First-principles data

compound, space group, system, method, remark, result, experimental value
Sn3VS4Te4, "C2, No. 5", -, GGA-PBEsol, -, volumetric mass density 5.420 g/cc; mean nearest-neighbor separation 2.567 Å; unit-cell parameter a 12.71 Å; cell parameter along the b axis 7.617 Å; c lattice constant 7.699 Å; β (conventional cell) 120.7 degrees, -
CoAsS, "Pmn21, No. 31", Pmn2₁ symmetry before optimization, r²SCAN, -, volumetric mass density 6.261 g/cc; mean nearest-neighbor separation 2.267 Å; unit-cell parameter a 3.464 Å; cell parameter along the b axis 4.583 Å; c lattice constant 5.543 Å; shortest interatomic distance involving Co 2.244 Å, "CoAsS (cobaltite, Pca21): density 6.33 g/cm³ (from specific gravity)"
Al3GaBN5, "R3m, No. 160", -, HSE, -, volumetric mass density 3.965 g/cc; mean nearest-neighbor separation 1.792 Å; unit-cell parameter a 3.016 Å; c lattice constant 36.93 Å; mean Ga-site bond distance (CN = 4) 1.905 Å, -
Sn3Nb2Se10, "C2/m, No. 12", -, r2SCAN+rVV10, -, volumetric mass density 5.744 g/cc; mean nearest-neighbor separation 2.603 Å; unit-cell parameter a 33.89 Å; cell parameter along the b axis 3.721 Å; c lattice constant 6.105 Å; β (conventional cell) 90.14 degrees, -
Y2Hf2Ni3, R-3m, -, r²SCAN, -, volumetric mass density 8.403 g/cc; mean nearest-neighbor separation 2.690 Å; unit-cell parameter a 4.369 Å; c lattice constant 25.49 Å; mean first-shell distance at the Ni site 2.892 Å, -
CrScO4, "I41/amd, No. 141", alternating spin-up and spin-down (001) planes, r²SCAN, -, volumetric mass density 3.793 g/cc; mean nearest-neighbor separation 1.776 Å, -
CaRb2Se2O8, "R-3m, No. 166", -, HSE, -, volumetric mass density 3.974 g/cc; mean nearest-neighbor separation 1.864 Å; unit-cell parameter a 5.736 Å; c lattice constant 21.86 Å; mean Ca-site bond distance (CN = 6) 2.530 Å, -
CdCu2I4, I-42m, -, HSE, -, volumetric mass density 5.171 g/cc; mean nearest-neighbor separation 2.672 Å; unit-cell parameter a 6.176 Å; c lattice constant 12.58 Å; mean Cd-site bond distance (CN = 4) 2.820 Å, -
Co2RuNiCu3, Fmm2, I4mm order with 0% unlike pairs, GGA-PBEsol, -, volumetric mass density 9.846 g/cc; mean nearest-neighbor separation 2.469 Å, -
MoBaH6, "R-3m, No. 166", -, GGA-PBEsol, -, volumetric mass density 4.722 g/cc; mean nearest-neighbor separation 1.922 Å; unit-cell parameter a 5.572 Å; c lattice constant 9.389 Å; mean first-shell distance at the H site 1.826 Å, -
MoTaAsSb, "Imm2, No. 44", -, r²SCAN, -, volumetric mass density 10.50 g/cc; mean nearest-neighbor separation 2.640 Å; unit-cell parameter a 3.467 Å; cell parameter along the b axis 3.557 Å; c lattice constant 12.15 Å; mean Sb-site bond distance (CN = 6) 2.763 Å, -
Zr3Ti2S7Se3, P3m1, -, r2SCAN+D3(BJ), -, volumetric mass density 4.167 g/cc; mean nearest-neighbor separation 2.542 Å; unit-cell parameter a 3.609 Å; c lattice constant 29.35 Å; mean Ti-site bond distance (CN = 6) 2.491 Å, -
PdHf4, "I4/mmm, No. 139", -, r²SCAN, -, volumetric mass density 13.26 g/cc; mean nearest-neighbor separation 2.954 Å; unit-cell parameter a 3.206 Å; c lattice constant 19.98 Å; mean Hf-site bond distance (CN = 14) 3.244 Å, -
Cu4MgCaO6, "Pmm2, No. 25", -, GGA-PBEsol, -, volumetric mass density 5.281 g/cc; mean nearest-neighbor separation 1.935 Å; unit-cell parameter a 3.984 Å; cell parameter along the b axis 9.983 Å; c lattice constant 3.278 Å; mean Mg-site bond distance (CN = 6) 2.122 Å, -
Co4PtFe3, "P4/mmm, No. 123", -, GGA-PBEsol, -, volumetric mass density 10.84 g/cc; mean nearest-neighbor separation 2.414 Å; unit-cell parameter a 5.717 Å; c lattice constant 2.806 Å; mean Co-site bond distance (CN = 12) 2.558 Å, -
ZnCuPt2, "Cmmm, No. 65", -, GGA-PBEsol, -, volumetric mass density 15.85 g/cc; mean nearest-neighbor separation 2.631 Å; unit-cell parameter a 5.596 Å; cell parameter along the b axis 6.912 Å; c lattice constant 2.812 Å; shortest interatomic distance involving Pt 2.631 Å, -
CuTaSi, "P63/mmc, No. 194", -, r²SCAN, -, volumetric mass density 10.71 g/cc; mean nearest-neighbor separation 2.393 Å; unit-cell parameter a 3.821 Å; c lattice constant 6.686 Å; mean Ta-site bond distance (CN = 12) 2.768 Å, -
SnLaSbO6, "P-31c, No. 163", -, HSE, -, volumetric mass density 6.158 g/cc; mean nearest-neighbor separation 2.050 Å; unit-cell parameter a 5.336 Å; c lattice constant 10.39 Å, -
Sr2Co2In, Immm, spins alternating (001) planes, r²SCAN, -, volumetric mass density 5.355 g/cc; mean nearest-neighbor separation 2.764 Å, -
SnGa3Ag2Sc6, "I4mm, No. 107", -, r²SCAN, -, volumetric mass density 5.691 g/cc; mean nearest-neighbor separation 2.927 Å; unit-cell parameter a 4.694 Å; c lattice constant 21.54 Å; mean Ag-site bond distance (CN = 8) 2.946 Å, -
ordered InSe0.25S0.75, "Cm, No. 8", -, rev-vdW-DF2, -, volumetric mass density 4.764 g/cc; mean nearest-neighbor separation 2.563 Å; unit-cell parameter a 16.61 Å; cell parameter along the b axis 3.941 Å; c lattice constant 6.822 Å; β (conventional cell) 97.81 degrees, -
Rh2PbS6, "P-31m, No. 162", -, r²SCAN, -, volumetric mass density 5.759 g/cc; mean nearest-neighbor separation 2.316 Å; unit-cell parameter a 6.751 Å; c lattice constant 4.423 Å; mean Rh-site bond distance (CN = 6) 2.421 Å, -
double perovskite ReCoSr2O6, -, -, r²SCAN, doubtful, volumetric mass density 7.001 g/cc; mean nearest-neighbor separation 2.070 Å; unit-cell parameter a 5.530 Å; c lattice constant 8.011 Å; mean Co-site bond distance (CN = 6) 2.042 Å, "a = 5.563, c = 7.952 Å (diffraction)"
CdPb4Se2Te3, "I4mm, No. 107", -, HSE, -, volumetric mass density 7.840 g/cc; mean nearest-neighbor separation 3.032 Å; unit-cell parameter a 4.467 Å; c lattice constant 31.45 Å; mean Cd-site bond distance (CN = 6) 3.096 Å, -